DFT results

Compound	Space group	System	Theory	Remark	Result	lab value
SrCaPbSnO6	Cm	-	PBE+D3(BJ)	doubtful: the cell and its end members may not have kept one structure	energy of mixing from Sr2PbSnO6 and Ca2PbSnO6 in the C2/m structure 4.047 meV/atom	-
O5 P1 W1	P4/nmm	-	PET-OMat-S (machine-learned potential)	-	volume 12.1 Å³/atom	O5 P1 W1 (Pna21): volume = 13.67 Å³/atom (diffraction)
ilmenite-type LiNbO₃	-	(0001) face, film 18.9 angstroms in thickness	HSE06@PBE	-	calculated smallest direct gap 5.927 eV	bulk LiNbO3 (R3c): smallest direct gap = 4.0 eV (single crystal, 298 K, direct transition)
Al1 As2 In6 P5	R3m	-	GFN1-xTB (tight binding)	-	bulk modulus 63 GPa	-
S6 Sn2 Zr1	C2/m	free-standing 2D crystal, 1 ML	GLLB-SC	-	calculated band gap 2.16 eV	-
ordered W₀.₂₅Mo₀.₇₅	P4/mmm	(110) face, film 4.5 angstroms in thickness	EAM (force field)	-	surface energy 2.27 J/m2	-
ScAlN2	P4/mmm	(110) surface, 17.2 Å film	r2SCAN	-	ionization energy 3.75 eV	-
3R-WS2	R3m	sheet, 1 layer	rev-vdW-DF2	-	cleavage energy 0.37 J/m2	-